According to MACE-MPA-0 (machine-learned potential), AlRuBi2O6 (R-3) has a bulk modulus K of 113 GPa.
At the AM05 level, HfGeO4 (I-4m2) shows a bulk modulus K of 189 GPa. As measured, HfGeO4 (I41/a) has a bulk modulus of 242 GPa (high-pressure angle-dispersive powder X-ray diffraction).